Simulation summary

1. Sn$_4$S$_5$Se$_3$ (Cm), Cm configuration, 54% heteroatomic pairs: r²SCAN+D3(BJ) (remark: doubtful: it includes the strain energy of another functional's geometry) formation energy -0.53 eV/atom
2. CdSO4 (Cmcm), on the lattice of NiSO4: PBEsol average nearest-neighbor distance 1.571 Å, ⟨d⟩ from the Cd site to its 6 NNs 2.152 Å
3. Hg$_6$ZnSeTe$_6$ (R3m): PBE+D3(BJ) (remark: doubtful: it includes the strain energy of another functional's geometry) formation energy -0.10 eV/atom
4. CdZnSSe (P3m1), +1.5% biaxial strain in the (0001) plane, other dimensions held: PBEsol+D3(BJ) average electron effective mass 0.09 m₀
5. CaZn2Sb2 (P-3m1), at 2 GPa: PBE V/N 25.1 Å3/atom; vs lab value: CaZn2Sb2 (P-3m1) at ambient pressure: volume 25.50 Å³/atom (diffraction)
6. hexagonal vanadium tungsten sulfide (VWS₄) (P6̄m2, #187): SCAN mean density of states in a window of roughly ±0.2 eV centred on E$_F$ 0.131 states/eV per atom, spin polarization near the Fermi level -56.01 %, maximum local spin moment 0.907 Bohr magnetons
7. Zr$_3$Bi (P6$_3$/mmc): PBEsol formation energy -0.25 eV/atom
8. TaVSe$_5$ (Pm): PBEsol V/N 23.5 Å3/atom
9. GeSi$_3$O$_8$ (Cmmm), +1.6% biaxial strain parallel to (001): rev-vdW-DF2 average electron effective mass 0.40 m₀
10. Ti$_2$SnO$_6$ (C2), (001) in-plane biaxial strain of +2%, no out-of-plane cell relaxation: r2SCAN average electron effective mass 1.94 m₀
11. Li$_2$TaNbO$_6$ (R3), -3% uniaxial deformation along [0001]: PET-OMat-S (machine-learned potential) E$_{strain}$ 6.028 meV/atom, uniaxial stress (tension positive) -5.803 GPa
12. TiRuPt2Si8 (Cmmm), at 12 GPa: PBEsol V/N 14.4 Å3/atom